Calculated properties

crystal	space group	method	remark	net magnetic moment μ [μ_B/atom]	experiment
trigonal Zn7SrO8	P3m1, #156	DFT-r2SCAN	-	0.00	-
orthorhombic Ca4N2S	Cmcm, #63	DFT-r2SCAN	-	0.00	-
monoclinic Ag3Mg9Sr	C2/m, #12	DFT-r2SCAN	-	0.00	-
Mg6AuIn3	P21/m	DFT-r2SCAN	-	0.00	-
cubic Pd5CuSe8	F-43m, #216	DFT-r2SCAN	-	0.00	-
monoclinic Ba4MgC4N8F2	P21/c, #14	DFT-HSE06	-	0.00	-
cubic Nb4Ba3O12	Im-3m, #229	r²SCAN+rVV10	-	0.00	-
cubic TiSr16Ge15O48	Fm-3m, #225	r²SCANh	-	0.00	-
Mn2V3O8	C2/m	DFT-HSE06	-	0.00	-
monoclinic Sm2OS2	P21/c, #14	DFT-HSE06	4f moments left out	0.00	-
trigonal Nb2C	P-3m1, #164	r²SCAN+D4	-	0.00	-
hexagonal Ga3Y	P63/mmc, #194	r²SCAN+rVV10	-	0.00	-
orthorhombic Mn16O31F	Fmm2, #42	r²SCAN+U	the magnetic order is undecided	0.01	-
orthorhombic Cu3SbS3	P212121, #19	DFT-HSE06	-	0.00	-
LaOS	Cmce	DFT-HSE06	-	0.00	-
zinc blende InSb	F-43m, #216	DFT (LDA)	-	0.00	-
rhombohedral Mo3C2	R-3c, #167	DFT-PBEsol	-	0.00	-
monoclinic ZrSrGe2O7	C2, #5	DFT-r2SCAN	-	0.00	-
orthorhombic CuPdHf4	Cmmm, #65	DFT-r2SCAN	-	0.00	-
triclinic MoNi16Sr15O48	P1, #1	r²SCAN+U	the magnetic order is undecided	0.05	-
Ru2MnGe	Fm-3m	DFT-r2SCAN	-	0.00	-
CrSn24Ge7Te32	R3m	r²SCAN+rVV10	-	0.06	-
triclinic WV8Bi7O32	P1, #1	DFT-r2SCAN	-	0.00	-
monoclinic CrSb7As24Te48	Cm, #8	r²SCAN+rVV10	the magnetic order is undecided	0.04	-
AgMgInSe3	I-42d	r²SCAN+rVV10	-	0.00	-
tetragonal WSrO4	-	r²SCAN+U	-	0.00	-
orthorhombic Sn8Ge7WF48	Fmmm, #69	r²SCAN0	the magnetic order is undecided	0.03	-
orthorhombic Zn2Ca	Imma, #74	DFT-r2SCAN	-	0.00	-
triclinic Sc7MnY8O24	P-1, #2	r²SCAN0	the magnetic order is undecided	0.10	-
cubic ReSi	P213, #198	DFT-PBEsol	-	0.00	-
tetragonal Y2LuO2Se2Br	I4mm, #107	DFT-r2SCAN	-	0.00	-
orthorhombic NiDySi	Pnma, #62	DFT-r2SCAN	4f moments left out	0.00	saturation moment per atom 3.033 μB (polycrystal, in a saturating field, 2 K, SQUID magnetization to 50 kOe)